DFT results

Ti$_3$PtSi$_4$ [Pm], uniaxial strain ε = +1% along [001]
functional: GGA-PBEsol
D(E) averaged from about 0.2 eV below to about 0.2 eV above E$_F$: 0.630 states/eV per atom

HfSiO$_4$ [Cmmm]
functional: revPBE
remark: without LO-TO splitting
highest optical phonon frequency at Γ: 823 cm⁻¹
observed: HfSiO4 (I41/amd): highest zone-centre phonon 1022 cm⁻¹ (powder, Raman spectroscopy)

marcasite-type RuSb$_2$
functional: HSE
calculated band gap: 0.53 eV
observed: band gap 0.33 eV (electrical transport)

In$_2$Al$_5$As$_5$Sb$_2$ [R3m]
functional: PET-OMAD-S (machine-learned potential)
volume: 25.9 Å³/atom